Computed values

We ran PBE on Ni2ZnSn6 (P4/mbm) and found that its largest on-site spin moment is 0.000 μB.
We ran r²SCAN on AgCrTaO$_{4}$ (P4$_{3}$22) and found that its largest on-site spin moment is 3.690 μB.
Measurements on LaFeO3 (Pnma) find an ordered moment of 4.65 μB (for Fe, 43 K, neutron powder diffraction). We ran PBE on lanthanum orthoferrite (LaFeO$_{3}$) (R3m) and found that its largest on-site spin moment is 3.617 μB.
We ran PBE on Mg$_{3}$MnTe$_{4}$ (P-4m2) and found that its largest on-site spin moment is 4.169 μB.
We ran rev-vdW-DF2 on LiFeNO4 (Pnma) (remark: not the ground state) and found that its largest on-site spin moment is 3.520 μB.
We ran PBE+U on CrSeO$_{5}$ (P4/n) and found that its largest on-site spin moment is 2.550 μB.
When LiCaFeF6 (P-31c) is calculated with PBE+U, the largest on-site spin moment is 4.430 μB.
We ran PBE+U on RbMnInF$_{6}$ (Imma) and found that its largest on-site spin moment is 4.670 μB.
When Eu$_{4}$TlAl (F-43m) is calculated with PBE+U, the largest on-site spin moment is 6.840 μB.
When SrMnO3 (C2221) is measured, the ordered moment is 2.27 μB (4-layer polytype, for Mn, neutron powder diffraction). When strontium manganite (SrMnO$_{3}$) (C222$_{1}$) is calculated with HSE03 (remark: not the ground state), the largest on-site spin moment is 2.910 μB.
We ran LDA on MnSnCl6 (R3) and found that its largest on-site spin moment is 4.707 μB.
When BiFe$_{2}$CoO$_{6}$ (P2$_{1}$/c) is calculated with PBE+U, the largest on-site spin moment is 4.180 μB.
We ran LDA on sodium chromite (NaCrO$_{2}$) (C2/m) (+3% biaxial strain in the (001) plane) and found that its largest on-site spin moment is 2.502 μB.
When SrMnSbF (P4/nmm) is calculated with PBEsol, the largest on-site spin moment is 3.512 μB.
When nickel chromate (NiCrO$_{4}$) (Cmcm) (-0.8% biaxial strain in the (001) plane) is calculated with LDA, the largest on-site spin moment is 0.976 μB, the energy relative to the unstrained structure is 1.120 meV/atom and the mean biaxial stress (tension positive) is -1.866 GPa.
When Sr$_{3}$FeWO$_{7}$ (I4mm) (+1.8% shear strain between [001] and [110]) is calculated with PBE, the largest on-site spin moment is 3.308 μB, the energy relative to the unstrained structure is 0.714 meV/atom and the shearing stress (τ) is 0.911 GPa.
As measured, BaMn2Bi2 (I4/mmm) has an ordered moment of 3.83 μB (for Mn, at 4 K, by neutron diffraction, on a single crystal). When BaMn$_{2}$Bi$_{2}$ (I4/mmm) (+2.4% biaxial strain in the (100) plane) is calculated with PBE, the largest on-site spin moment is 3.787 μB.
We ran PW91 on TmMg (Pm-3m) and found that its largest on-site spin moment is 1.276 μB.
Experiment gives unstrained MnTiO3 (R-3) an ordered moment of 4.55 μB (powder, for Mn, 4.2 K, neutron diffraction). We ran LDA on pyrophanite (manganese(II) titanate) (R-3) (-4.5% biaxial strain in the (0001) plane) and found that its largest on-site spin moment is 3.901 μB.
In the lab, Mn3O4 (I41/amd) shows an ordered moment of 3.17 μB (hausmannite, for Mn, 29 K, octahedral B' site). When α-trimanganese tetraoxide is calculated with HSEsol (remark: not the ground state), the largest on-site spin moment is 3.996 μB.
We ran r²SCAN on Mo$_{2}$F$_{5}$ (C2/c) (remark: not the ground state) and found that its largest on-site spin moment is 2.120 μB.
We ran HSE06 on a 2D sheet of CdNi$_{2}$Br$_{6}$ (+2% uniaxial strain in its plane, at right angles to a shortest lattice vector) and found that its largest on-site spin moment is 1.581 μB.
We ran SCAN on Eu2AgCuP2 (P-6m2) and found that its largest on-site spin moment is 6.604 μB.
When Ca3RhFeO6 (R-3c) is calculated with PBE+U, the largest on-site spin moment is 4.190 μB.